Calculated properties

With hybrid DFT (HSE06), we obtain for LN-type zinc metatitanate an a-axis lattice constant of 5.088 Å, a c lattice constant of 13.73 Å, a mass density of 5.217 g/cm3, a mean NN distance of 1.887 Å, a min. Zn–1NN distance of 2.025 Å and a maximum first-shell bond length around zinc of 2.245 Å. Experimentally, it has a = 5.095, c = 13.718 Å (LiNbO3 type). Experimentally, ZnTiO3 (R-3) has a density of 5.16 g/cm³.
Calculations on MgGa2Se3Te in P1 (P1 order with 50% unlike pairs) with hybrid DFT (HSE06) yield an a-axis lattice constant of 5.839 Å, a length of lattice vector b of 5.948 Å, a c lattice constant of 6.821 Å, a mass density of 4.570 g/cm3 and a mean NN distance of 2.477 Å.
With DFT (r2SCAN), we obtain for YCo2Si2 in I4/mmm an a-axis lattice constant of 3.853 Å, a c lattice constant of 9.718 Å, a mass density of 6.052 g/cm3, a mean NN distance of 2.404 Å, a min. Y–1NN distance of 3.001 Å and a maximum first-shell bond length around yttrium of 3.101 Å. In experiments on YCo2Si2 (I4/mmm), a = 3.888, c = 9.734 Å (powder, X-ray diffraction).
With r2SCAN+D3(BJ), we obtain for Ta2SiSeTe in P3m1 (-1% [1-100] uniaxial strain) an a-axis lattice constant of 3.610 Å, a c lattice constant of 9.441 Å, a mass density of 9.243 g/cm3, a mean NN distance of 2.585 Å, a min. Te–1NN distance of 2.823 Å and a maximum first-shell bond length around tellurium of 2.831 Å.
Calculations on YGe3 in Cmcm (at 2 GPa) with DFT (r2SCAN) yield an a-axis lattice constant of 3.980 Å, a length of lattice vector b of 20.91 Å, a c lattice constant of 3.879 Å, a mass density of 6.312 g/cm3 and a mean NN distance of 2.590 Å.
Calculations on Ga6Al2Se5S3 in P3m1 (ε_biax = -1.5% in the (0001) plane) with HSE06+D3 yield an a-axis lattice constant of 3.632 Å, a c lattice constant of 32.74 Å, a mass density of 4.278 g/cm3, a mean NN distance of 2.389 Å, a min. Ga–1NN distance of 2.347 Å and a maximum first-shell bond length around gallium of 2.504 Å.
With DFT (r2SCAN), we obtain for Sc2Rh4ZnSn in R-3m an a-axis lattice constant of 4.444 Å, a c lattice constant of 21.80 Å, a mass density of 9.159 g/cm3 and a mean NN distance of 2.672 Å.
With DFT (PBEsol), we obtain for Ni3Pt4Cu in P4/mmm an a-axis lattice constant of 2.695 Å, a c lattice constant of 14.27 Å, a mass density of 16.35 g/cm3, a mean NN distance of 2.602 Å, a min. Ni–1NN distance of 2.592 Å and a maximum first-shell bond length around nickel of 2.695 Å.
Calculations on Lu3AlO6 in Cmc2_1 (ε_biax = +3.6% in the (100) plane) with hybrid DFT (HSE06) yield an a-axis lattice constant of 8.532 Å, a length of lattice vector b of 11.27 Å, a c lattice constant of 5.476 Å, a mass density of 8.176 g/cm3, a mean NN distance of 1.997 Å and a min. Lu–1NN distance of 2.193 Å.
With r2SCAN+D3(BJ), we obtain for Zr4S2Se5Te in P3m1 (+0.75% biaxial strain in the (0001) plane) an a-axis lattice constant of 3.804 Å, a c lattice constant of 24.62 Å, a mass density of 5.120 g/cm3, a mean NN distance of 2.670 Å, a min. Se–1NN distance of 2.664 Å and a maximum first-shell bond length around selenium of 2.710 Å.
Calculations on TiMoTaC3 in P3m1 (-3% uniaxial strain along [0001]) with DFT (r2SCAN) yield an a-axis lattice constant of 3.131 Å, a c lattice constant of 7.365 Å, a mass density of 9.584 g/cm3, a mean NN distance of 2.177 Å, a min. Mo–1NN distance of 2.178 Å and a maximum first-shell bond length around molybdenum of 2.191 Å.
With r2SCAN+rVV10, we obtain for WTa3Se8 in P-6m2 an a-axis lattice constant of 3.419 Å, a c lattice constant of 26.12 Å, a mass density of 8.534 g/cm3 and a mean NN distance of 2.581 Å. In the lab, W0.25Ta0.75Se2 (alloy, CdCl2 type, R-3m) shows a density of 8.79 g/cm³ (powder, X-ray density).
With r2SCAN+D3(BJ), we obtain for C14H16Cl2N2O6 in P-1 (ε_biax = -2.4% in the (100) plane) an a-axis lattice constant of 5.062 Å, a length of lattice vector b of 7.008 Å, a c lattice constant of 11.50 Å, a mass density of 1.721 g/cm3, a mean NN distance of 1.162 Å and a min. C–1NN distance of 1.085 Å. Experiment gives C14H16Cl2N2O6 (P-1) a = 4.966, b = 7.477, c = 11.845 Å (single crystal, 180 K, single-crystal X-ray diffraction, on the paper's own axes).
With DFT (r2SCAN), we obtain for MgHg2Hf3Ti3Ag3 in Cmm2 (-0.5% uniaxial strain along [010]) an a-axis lattice constant of 4.357 Å, a length of lattice vector b of 13.02 Å, a c lattice constant of 8.086 Å, a mass density of 10.34 g/cm3, a mean NN distance of 2.886 Å and a min. Mg–1NN distance of 2.822 Å.
With DFT (PBEsol), we obtain for NpH3 in P-3m1 (+2.4% biaxial strain in the (0001) plane) an a-axis lattice constant of 3.699 Å, a c lattice constant of 6.451 Å, a mass density of 10.43 g/cm3, a mean NN distance of 2.056 Å, a min. H–1NN distance of 1.968 Å and a maximum first-shell bond length around hydrogen of 2.479 Å. Measurements on unstrained NpH3 (trigonal, P-3c1) find a density of 9.64 g/cm³.
With DFT (r2SCAN), we obtain for HfZr3Mo2Si4 in Amm2 (ε_biax = +2% in the (001) plane) an a-axis lattice constant of 3.862 Å, a length of lattice vector b of 9.669 Å, a c lattice constant of 9.351 Å, a mass density of 7.196 g/cm3, a mean NN distance of 2.572 Å and a min. Si–1NN distance of 2.409 Å.
Calculations on Ba2SrCu3As3 in R32 (+1% [11-20] uniaxial strain) with DFT (r2SCAN) yield an a-axis lattice constant of 7.417 Å, a c lattice constant of 27.38 Å, a mass density of 5.903 g/cm3, a mean NN distance of 2.751 Å, a min. As–1NN distance of 2.444 Å and a maximum first-shell bond length around arsenic of 2.510 Å.
Calculations on YAu2Zn5 in Immm (ε_biax = -1.5% in the (001) plane) with DFT (r2SCAN) yield an a-axis lattice constant of 3.667 Å, a length of lattice vector b of 7.361 Å, a c lattice constant of 10.30 Å, a mass density of 9.676 g/cm3, a mean NN distance of 2.633 Å and a min. Au–1NN distance of 2.553 Å.
Calculations on Fe8CoNi in P3m1 with DFT (r2SCAN) yield an a-axis lattice constant of 2.522 Å, a c lattice constant of 21.50 Å, a mass density of 7.914 g/cm3 and a mean NN distance of 2.512 Å.
With DFT (PBEsol), we obtain for Fe2Co5Ni in I4/mmm (-1% [001] uniaxial strain) an a-axis lattice constant of 4.948 Å, a c lattice constant of 6.891 Å, a mass density of 9.156 g/cm3, a mean NN distance of 2.455 Å, a min. Fe–1NN distance of 2.455 Å and a maximum first-shell bond length around iron of 2.474 Å.
Calculations on NaLi2Rh3S6 in R-3 (+0.8% [0001] uniaxial strain) with hybrid DFT (HSE06) yield an a-axis lattice constant of 6.150 Å, a c lattice constant of 18.12 Å, a mass density of 4.514 g/cm3, a mean NN distance of 2.458 Å, a min. S–1NN distance of 2.367 Å and a maximum first-shell bond length around sulfur of 2.762 Å.
Calculations on Ho3Cr3Ga in Cmcm with DFT (PBE) yield an a-axis lattice constant of 4.596 Å, a length of lattice vector b of 10.47 Å and a c lattice constant of 12.46 Å.
Calculations on Ti3Co2Si3 in Cmcm with DFT (r2SCAN) yield an a-axis lattice constant of 3.667 Å, a length of lattice vector b of 9.622 Å, a c lattice constant of 12.18 Å, a mass density of 5.344 g/cm3, a mean NN distance of 2.354 Å and a min. Co–1NN distance of 2.200 Å.
Calculations on Co3Rh2PtNi2 in Cm with DFT (r2SCAN) yield an a-axis lattice constant of 16.90 Å, a length of lattice vector b of 2.652 Å, a c lattice constant of 4.398 Å, a mass density of 11.72 g/cm3, a mean NN distance of 2.508 Å and an angle between the a and c axes of the conventional cell of 92.01 deg.